Calculations on cubic scandium fluoride with PBE0 yield a stiffness matrix element C33 of 254 GPa, a stiffness matrix element C44 of 19.4 GPa and a stiffness matrix element C66 of 19.4 GPa.
Calculations on C15 Fe2Lu (Fd-3m) with RPBE yield a net magnetization of 1.09 μ_B/atom. When it is measured, the saturation moment per atom is 0.95 μB (lower end of the range 2.85-3.00 quoted from two earlier measurements).
Calculations on MnGeAs2 (I-42d) with PBEsol yield a Mn spin moment of 3.55 Bohr magnetons.
Calculations on AgVO8I2 (Pccn) with HSE06 yield a computed Eg of 3.02 eV.